In the lab, PtGe (Pnma) shows a = 5.719, b = 3.697, c = 6.084 Å (diffraction, on the paper's own axes). revPBE+D3 gives MnP-type PtGe (Pnma) a lattice parameter a of 5.722 Å, a unit-cell edge length b of 3.686 Å and a cell parameter along the c axis of 6.062 Å.
As measured, Ag2In2GeSe6 (Cc) has a = 12.692, b = 7.492, c = 12.644 Å (on the paper's own axes). PBE0 gives monoclinic Ag$_2$In$_2$GeSe$_6$ (Cc, monoclinic) a lattice parameter a of 12.920 Å, a unit-cell edge length b of 7.640 Å, a cell parameter along the c axis of 12.850 Å and an angle β between lattice vectors a and c of 109.16 °.